At the PBEsol+DMFT level, TiFe2Co2Au (#44) shows a calculated band gap E_g of 0.00 eV.
According to PET-OMat-S (machine-learned potential), Ga2AlAsSb2 (I-4m2) (-3% uniaxial strain along [110]) has a mean atomic volume of 22.2 Å3/atom.
At the HSE level, ScIn3O6 (#146) (cell parameters taken from YIn3O6) shows a calculated band gap E_g of 3.31 eV.
As measured, SiO2 (P42/mnm) has a highest zone-centre phonon of 966.2 cm⁻¹ (Raman). According to r²SCAN, beta-cristobalite SiO2 (#122) (remark: without LO-TO splitting) has a highest Γ-point phonon frequency of 1130 1/cm.
According to r²SCAN, Nb4Au3 (#191) (cell parameters taken from Nb4Cu3) (remark: without LO-TO splitting) has a highest Γ-point phonon frequency of 369 1/cm.
At the HSE level, HfTi2Si6 (C222) shows a mean atomic volume of 14.7 Å3/atom.
According to optB86b-vdW, ordered Ga0.5Al0.5As0.75Sb0.25 (#5) (under biaxial strain of -3% in the (001) plane, other dimensions fixed) has a total energy per atom referenced to zero strain of 22.20 meV atom⁻¹ and a mean in-plane normal stress in the tension-positive convention of -5.078 GPa.
According to optB88-vdW, CrAu2Pd (#123) has an electronic density of states near the Fermi level (within about 0.4 eV) of 0.653 states/eV per atom, a DOS spin polarization near E_F of 79.32 % and a largest local magnetic moment (spin contribution) of 3.511 μB.